rev-vdW-DF2 run on SSe2 (space group P1, triclinic), ε_biax = -1.2% in the (001) plane finished: mean atomic volume = 28.4 Å^3/atom
MS-PBEl run on InSbTe2 (space group C2/m, monoclinic), 4 GPa finished: mean atomic volume = 28.8 Å^3/atom
PBEsol run on CaCl6In (space group Fm-3m, cubic) finished: mean atomic volume = 34.7 Å^3/atom
MS1 run on zirconium (space group Fm-3m, cubic) finished: mean atomic volume = 23.2 Å^3/atom [measured: Zr (Im-3m): volume = 23.72 Å³/atom (diffraction)]
HSE06 run on barium metastannate (space group P21/m, monoclinic) finished: mean atomic volume = 21.2 Å^3/atom [measured: BaSnO3 (Pm-3m): volume = 13.87 Å³/atom (diffraction)]
SevenNet-0 (machine-learned potential) run on Ge5Se7 (space group C2/m, monoclinic), uniaxial strain ε = +3% along [100] finished: mean atomic volume = 26.2 Å^3/atom
PBEsol run on Al3Co3NbTa (space group P4mm, tetragonal) finished: mean atomic volume = 13.6 Å^3/atom
PBEsol run on LaAu5 (space group F-43m) finished: mean atomic volume = 19.7 Å^3/atom
PET-MAD-S 1.6 (machine-learned potential) run on AlAuNb2 (space group I4/mmm, tetragonal) finished: mean atomic volume = 16.7 Å^3/atom
PBEsol run on AgCuIn2Te4 (space group I-42m, tetragonal) finished: mean atomic volume = 31.2 Å^3/atom
r²SCAN run on CrMn3Re2 (space group R-3m, rhombohedral) finished: mean atomic volume = 11.8 Å^3/atom
rVV10 run on NbW3S7Te (space group P3m1) finished: mean atomic volume = 19.8 Å^3/atom
MACE-MPA-0 (machine-learned potential) run on MnFe2Al3 (space group Cmmm), at 4 GPa finished: mean atomic volume = 11.8 Å^3/atom
PBEsol run on ErMoN2 (space group R-3m, rhombohedral) (remark: not the ground state) finished: mean atomic volume = 11.3 Å^3/atom
LDA run on SnTi3 (space group Pm-3m, cubic), ε_biax = +1.6% in the (001) plane finished: mean atomic volume = 16.8 Å^3/atom
PET-OMAD-S (machine-learned potential) run on Ta2Co (space group I4/mcm), +0.8% uniaxial strain along [001] finished: mean atomic volume = 15.1 Å^3/atom [measured: unstrained Ta2Co (I4/mcm): volume = 15.49 Å³/atom (diffraction)]
HSEsol run on BiO6ScSr2 (space group Fm-3m, cubic) finished: mean atomic volume = 13.6 Å^3/atom
r2SCAN-L run on AsGa2In2Sb3 (space group R-3m, rhombohedral), uniaxial strain ε = -2.25% along [0001] finished: mean atomic volume = 24.8 Å^3/atom
HSE06 run on Sn3Tl5 (space group P4/mmm, tetragonal) (remark: doubtful: it relaxed to a cell whose proportions differ from the given one's by over 8%) finished: mean atomic volume = 29.8 Å^3/atom
PBEsol run on La4SbSiTe2 (space group Imma, orthorhombic) finished: mean atomic volume = 32.0 Å^3/atom
GFN1-xTB (tight binding) run on ordered InP0.5As0.5 (space group P-4m2, tetragonal) finished: mean atomic volume = 27.3 Å^3/atom
PBEsol run on BiInSn (space group Pnma, orthorhombic), ε_biax = +0.5% in the (010) plane finished: mean atomic volume = 28.4 Å^3/atom
PBEsol run on AgAuCl5FRb2 (space group Fmm2, orthorhombic) finished: mean atomic volume = 25.8 Å^3/atom
PBEsol run on C2FeN3Ti4 (space group R3m, rhombohedral) finished: mean atomic volume = 9.2 Å^3/atom
MACE-MPA-0 (machine-learned potential) run on ordered Hf0.5Ti0.5Si2 (space group F222, orthorhombic) finished: mean atomic volume = 15.2 Å^3/atom
HSE06 run on Ba2O6TaTi (space group P4/mmm, tetragonal) finished: mean atomic volume = 13.2 Å^3/atom
LDA run on BeNa2P2Pb (space group P3m1, trigonal), ε_biax = -3% in the (0001) plane finished: mean atomic volume = 19.8 Å^3/atom
PET-OMat-S (machine-learned potential) run on BaSrCaFeO6 (space group P4/nmm) finished: mean atomic volume = 14.0 Å^3/atom
PET-OMat-S (machine-learned potential) run on AgGa5 (space group I4/mcm, tetragonal) finished: mean atomic volume = 19.4 Å^3/atom
PET-OMat-S (machine-learned potential) run on NOY8 (space group C2, monoclinic), ε_biax = +3% in the (010) plane finished: mean atomic volume = 29.4 Å^3/atom
r2SCAN+D3(BJ) run on Ba2GeMg2Si (space group Pmc21, orthorhombic) finished: mean atomic volume = 27.7 Å^3/atom
PET-MAD-S 1.6 (machine-learned potential) run on As4K8Li3Na (space group Imm2, orthorhombic) finished: mean atomic volume = 30.3 Å^3/atom